{"compound": "Au3Ga2B", "space_group": "Pmm2", "system": "on the lattice of Ir3Ga2B", "method": "r2SCAN-L", "computed electronic band gap [eV]": 0.00}
{"compound": "MnO₆Sr₂W", "space_group": "I4/m, #87", "method": "HSE06", "remark": "not the ground state", "computed electronic band gap [eV]": 2.44}
{"compound": "MgCd4S5", "space_group": "R3m", "system": "-3.6% biaxial strain in the (11-20) plane, other dimensions held", "method": "optB88-vdW", "computed electronic band gap [eV]": 1.35}
{"compound": "Ag₃F₇Si", "space_group": "Cm, #8", "system": "ε_biax = +1.5% in the (100) plane", "method": "WC", "computed electronic band gap [eV]": 1.07}
{"compound": "ordered YScSe₁.₅S₀.₅", "space_group": "Pm, #6", "system": "ε_biax = -3% in the (001) plane", "method": "r2SCAN", "computed electronic band gap [eV]": 0.00}
{"compound": "As₂GaIn₂Sb", "space_group": "P3̄m1, #164", "system": "under +2.25% shear between [0001] and [11̄00]", "method": "HISS+SOC", "computed electronic band gap [eV]": 0.00}
{"compound": "HLaS₂", "space_group": "P2₁/m, #11", "system": "uniaxial strain ∥ [100]: -3%, transverse dimensions constant", "method": "HSE06", "computed electronic band gap [eV]": 3.29}
{"compound": "MoPtRhRu", "space_group": "Pmmm, #47", "method": "optB88-vdW", "computed electronic band gap [eV]": 0.00}
{"compound": "B₂CoMo₂", "space_group": "Immm, #71", "system": "ε_biax = +1% in the (001) plane", "method": "HSE06", "computed electronic band gap [eV]": 0.00}
{"compound": "Bi₆Ga₅In", "space_group": "P3m1, #156", "system": "ε_biax = -1% in the (0001) plane", "method": "HSE06", "computed electronic band gap [eV]": 0.00}
{"compound": "AuGeLaZn₂", "space_group": "I4mm, #107", "method": "HSE06", "computed electronic band gap [eV]": 0.00}
{"compound": "MgPdPtSi", "space_group": "Pmmm, #47", "method": "HSE06", "computed electronic band gap [eV]": 0.00}
{"compound": "ordered HfS₀.₂₅Se₁.₇₅", "space_group": "P3m1, #156", "method": "r2SCAN", "computed electronic band gap [eV]": 0.78}
{"compound": "RbK2ScCl6", "space_group": "R-3", "system": "+1.5% uniaxial strain along [11-20], other dimensions held", "method": "LDA", "computed electronic band gap [eV]": 4.02}
{"compound": "ordered AlSI₀.₅Br₀.₅", "space_group": "Cm, #8", "method": "PBEsol", "computed electronic band gap [eV]": 1.76}
{"compound": "ordered Ba₀.₅Sr₀.₅SnN₂", "space_group": "I4̄, #82", "system": "uniaxially strained by -0.5% along [110]", "method": "DSH+SOC", "computed electronic band gap [eV]": 2.68}
{"compound": "zinc-blende BP", "space_group": "F4̄3m, #216", "system": "ε_biax = -3% in the (110) plane", "method": "Hartree-Fock", "computed electronic band gap [eV]": 7.33, "observed": "unstrained BP (F-43m): band gap 2.0 eV (298 K)"}
{"compound": "Br₅GaRb₄", "space_group": "I4, #79", "system": "same cell size and shape as K₄GaBr₅", "method": "r2SCAN0", "computed electronic band gap [eV]": 5.17}
{"compound": "ordered Cd₀.₅Zn₀.₅S₀.₈₇₅Se₀.₁₂₅", "space_group": "P3m1, #156", "method": "HSE06", "computed electronic band gap [eV]": 1.77}
{"compound": "CdPtV₆", "space_group": "Pm3̄, #200", "system": "same cell size and shape as V₆PtIn", "method": "PBEsol", "computed electronic band gap [eV]": 0.00}
{"compound": "WC-type CMo", "method": "sX-LDA", "computed electronic band gap [eV]": 0.00, "observed": "CMo (NaCl type, Fm-3m): band gap 0 eV (a metal, no gap)"}
{"compound": "AlTe", "space_group": "R3m, #160", "system": "pressure: 1.5 GPa", "method": "B3LYP", "computed electronic band gap [eV]": 1.85}
{"compound": "B₂BaHfO₆", "space_group": "R3̄, #148", "method": "r2SCAN", "computed electronic band gap [eV]": 5.41}
{"compound": "B20 NiSi", "space_group": "P2₁3, #198", "system": "uniaxially strained by +1.2% along [001]", "method": "HSE06", "computed electronic band gap [eV]": 0.00, "observed": "unstrained NiSi (Pnma): band gap 0 eV (a metal, no gap)"}
{"compound": "Cl₆Cs₂HgPb", "space_group": "Fm3̄m, #225", "method": "PBEsol", "computed electronic band gap [eV]": 1.08}
{"compound": "argyrodite BrLi₆O₅P", "method": "HSE06", "computed electronic band gap [eV]": 7.10}
{"compound": "Ni2CuSn", "space_group": "I4/mmm", "system": "-1% biaxial strain in the (001) plane", "method": "HSE06", "remark": "doubtful: it relaxed to a cell whose proportions differ from the given one's by over 8%", "computed electronic band gap [eV]": 0.00}
{"compound": "K4AuBr2Cl", "space_group": "P2/m", "method": "RS-DDH", "computed electronic band gap [eV]": 5.21}
{"compound": "C₃HfW₂", "space_group": "P3̄m1, #164", "method": "vdW-DF2", "computed electronic band gap [eV]": 0.00}
{"compound": "NaGaAs", "space_group": "C2/m", "system": "at 6 GPa", "method": "HSE06", "computed electronic band gap [eV]": 0.97}
{"compound": "AsO₆SbSc₂", "space_group": "R3m, #160", "system": "ε_biax = +0.8% in the (101̄0) plane", "method": "DSH", "computed electronic band gap [eV]": 6.22}
{"compound": "Ga₃Mo₃Nb₃ScTi₂", "space_group": "Cmm2, #35", "method": "HSE06", "computed electronic band gap [eV]": 0.00}